Formula & Symmetry & Case & Method & Remark & Result & measured \\
\hline
Zn$_{2}$RaP$_{2}$ & P$\bar{3}$m1, trigonal & - & r²SCAN & - & crystallographic density D$_{x}$ 6.051 g/cm³; mean NN distance 2.650 angstrom; unit-cell parameter a 4.166 angstrom; c 7.646 angstrom; avg. NN distance at the Zn site (4 neighbors) 2.493 angstrom & - \\
Rb$_{2}$H$_{4}$AsPO$_{8}$ & C2, monoclinic & - & r²SCAN & - & formation enthalpy -1.74 eV atom⁻¹ & - \\
orthorhombic BaSi$_{2}$ & - & biaxially strained by +3.6% in the (100) plane, cell otherwise fixed & r2SCANh & - & calculated lowest direct bandgap 1.607 eV & BaSi2 (Pnma): smallest direct gap 1.39 eV (film, 500 nm, 295 K, direct absorption edge from photocurrent spectrum) \\
3R-CuYO$_{2}$ & - & - & MACE-MPA-0 (machine-learned potential) & - & formation enthalpy -2.50 eV atom⁻¹ & - \\
Sc2H2FBr3 & P3m1 & - & HSE06+D3 & - & crystallographic density D$_{x}$ 4.205 g/cm³; mean NN distance 2.323 angstrom; unit-cell parameter a 3.496 angstrom; c 13.09 angstrom; avg. NN distance at the F site (6 neighbors) 2.305 angstrom & - \\
GaRh$_{3}$C & Pm$\bar{3}$m, cubic & - & GGA-PBEsol & - & longitudinal acoustic velocity (polycrystalline average) 5.967 km s⁻¹; transverse wave speed c$_{T}$ in a polycrystalline solid 2.902 km s⁻¹; elastic Debye temperature θ$_{D}$ 415.7 K & - \\
tetragonal spinel V$_{2}$ZnO$_{4}$ & - & biaxially strained by +3% in the (001) plane, cell otherwise fixed & GGA-PBEsol & - & mean NN distance 2.002 angstrom; distance from vanadium to the closest atom in its first coordination shell 2.032 angstrom; longest V–X distance (X = first-shell neighbor) 2.038 angstrom & - \\
InBi & P4/nmm & - & MACE-MPA-0 (machine-learned potential) & - & V/N 31.8 Å³ per atom & volume 29.88 Å³/atom (diffraction) \\
PtTaF6 & C2/m & - & rev-vdW-DF2 & - & V/N 15.2 Å³ per atom & - \\
NiAu$_{2}$Cr & I$\bar{4}$m2, tetragonal & uniaxial [110] strain of -3.6% & GGA-PBEsol & - & unit-cell parameter a 3.761 angstrom; c 8.047 angstrom; crystallographic density D$_{x}$ 14.74 g/cm³; mean NN distance 2.607 angstrom; distance from gold to the closest atom in its first coordination shell 2.607 angstrom; longest Au–X distance (X = first-shell neighbor) 2.754 angstrom & - \\
TiMnTe8 & P422 & - & LDA & - & density of states N(E) averaged over approximately E$_{F}$ ± 0.2 eV 0.550 states/eV per atom; maximum spin magnetic moment on a single atom 3.430 Bohr magnetons & - \\
InY$_{3}$S$_{6}$ & Cmc2$_{1}$, orthorhombic & uniaxial [100] strain of -2.25% & HSE06 & - & calculated lowest direct bandgap 3.105 eV; energy relative to the unstrained structure 4.668 meV atom⁻¹; uniaxial tensile stress (negative in compression) -2.775 GPa & - \\
BiSn$_{4}$Ca$_{2}$Sb$_{3}$ & Pm, monoclinic & - & GGA-PBEsol & - & formation enthalpy -0.36 eV atom⁻¹ & - \\
Nb5Mn4Co & P4/mmm & - & GGA-PBEsol & - & total magnetic moment per atom 0.16 μB per atom & - \\
stibnite Sb2S3 & Pnma & +1.5% uniaxial strain along [001] & TASK & - & average electron effective mass 0.44 m_0 & - \\
Al$_{4}$GaLa$_{2}$Si & Amm2, orthorhombic & - & LAK & doubtful & density of states N(E) averaged over approximately E$_{F}$ ± 0.2 eV 0.262 states/eV per atom & - \\